Within r²SCAN, Y6AlGaN2 [Fm-3m] is found to have a DOS within ~0.2 eV of EF of 0.385 states/eV per atom.
Within GGA-PBEsol, MgZr [P-3m1] is found to have a DOS within ~0.2 eV of EF of 0.773 states/eV per atom, an isotropically averaged Drude plasma energy of 3.694 eV, an unscreened plasma energy in the basal plane of 3.823 eV, a Drude plasma energy ħω_p along the c axis of 3.422 eV, a bulk resistivity × MFP, directional mean of 16.92 10⁻¹⁶ Ω m² and a (ρλ)_ab of 15.22 10⁻¹⁶ Ω m².
Within LDA, Co4HfTaSi4 [Cmmm] is found to have a DOS within ~0.2 eV of EF of 0.458 states/eV per atom.
V2Zn5Pt [C222] was studied in HSE12s (remark: doubtful: the cell isn't fully relaxed), where its DOS within ~0.2 eV of EF equals 0.273 states/eV per atom, its spin polarisation near the Fermi level equals -8.38 % and its largest local spin magnetic moment μ_spin equals 2.517 μ_B.
SrIrZn [P-6m2] was studied in AM05, where its DOS within ~0.2 eV of EF equals 0.358 states/eV per atom and its mean magnitude of the group velocity on the Fermi surface equals 6.322 10⁵ m/s.
MnGe [P6/mmm] was studied in GGA-PBEsol, where its DOS within ~0.2 eV of EF equals 0.685 states/eV per atom, its spin polarisation near the Fermi level equals 25.72 % and its largest local spin magnetic moment μ_spin equals 1.894 μ_B. Measurements on MnGe (B20 cubic, P213) find an ordered moment of 1.83 μB (for Mn, 10 K, neutron powder diffraction).
Within AM05, Rh3Sn [P63/mmc] is found to have a DOS within ~0.2 eV of EF of 0.822 states/eV per atom.
Within HSE, La2NiSi [R3m] (using the La2NiGa cell parameters) (remark: doubtful: it relaxed to a cell whose proportions differ from the given one's by over 8%) is found to have a DOS within ~0.2 eV of EF of 0.614 states/eV per atom and a mean magnitude of the group velocity on the Fermi surface of 2.105 10⁵ m/s.
ScZrSi2P2 [P4mm] was studied in GGA-PBEsol, where its DOS within ~0.2 eV of EF equals 0.477 states/eV per atom, its elastic constant C11 equals 209.8 GPa, its elastic constant C12 equals 60.87 GPa, its elastic constant C13 equals 104.4 GPa, its elastic constant C33 equals 110.0 GPa and its elastic constant C44 equals -13.08 GPa.
PdNiGe [P4/nmm] (-1.5% equibiaxial strain in (110)) was studied in GGA-PBEsol, where its DOS within ~0.2 eV of EF equals 0.166 states/eV per atom, its E_strained − E_unstrained equals 6.591 meV/atom and its half-trace of the in-plane stress tensor (compression negative) equals -5.425 GPa.
Within HSE12, Mn2PtGe [P4/mmm] (-2.4% uniaxial deformation along [100]) is found to have a DOS within ~0.2 eV of EF of 0.282 states/eV per atom, a spin polarisation near the Fermi level of -4.05 %, a largest local spin magnetic moment μ_spin of 4.403 μ_B, an E_strained − E_unstrained of 3.018 meV/atom and a σ (uniaxial, tension positive) of -2.368 GPa.
Within r²SCAN+rVV10, Ta3Co2Cu [P-3m1] is found to have a DOS within ~0.2 eV of EF of 0.739 states/eV per atom.
Hf2TiSe4Te2 [P3m1] (under +2.25% shear between [11-20] and [0001]) was studied in r²SCAN+D3(BJ), where its DOS within ~0.2 eV of EF equals 0.218 states/eV per atom, its E_strained − E_unstrained equals 0.460 meV/atom and its stress in shear equals 0.251 GPa.
MgMnP [P4/nmm] was studied in HSE, where its DOS within ~0.2 eV of EF equals 0.099 states/eV per atom, its spin polarisation near the Fermi level equals -96.48 % and its largest local spin magnetic moment μ_spin equals 3.959 μ_B.
Ti4Cr [I4/m] was studied in AM05, where its DOS within ~0.2 eV of EF equals 1.435 states/eV per atom.
AgIr2Sn2 [P-3m1] was studied in vdW-DF-cx, where its DOS within ~0.2 eV of EF equals 0.492 states/eV per atom.